Computed values

[DFT-r2SCAN] cubic intermetallic TiNi6Al [#225]: formation energy = -0.4 eV/atom
[DFT-r2SCAN] SrCa2N2 [Pbcn]: formation energy = -0.8 eV/atom
[DFT-PBE] monoclinic Gd3C2Cl3 [#11]: formation energy = -1.4 eV/atom
[r2SCAN+rVV10] rhombohedral gadolinium oxychloride [#166]: formation energy = -3.4 eV/atom [experiment: GdOCl (P4/nmm): formation enthalpy -980.7 kJ/mol (powder, average of published experimental values)]
[DFT-r2SCAN] triclinic Cu3MoO6 (copper molybdenum oxide) [#2]: formation energy = -1.2 eV/atom
[DFT-r2SCAN] rhombohedral Mn2HfZrO6 (manganese hafnium zirconium oxide) [#146]: formation energy = -3.0 eV/atom
[DFT-PBE] rhombohedral YNb2Mo2N5 (yttrium niobium molybdenum nitride) [#166]: formation energy = -0.8 eV/atom
[DFT-PBE] cubic Ca3BiI3 (calcium bismuth iodide) [#221]: formation energy = -1.4 eV/atom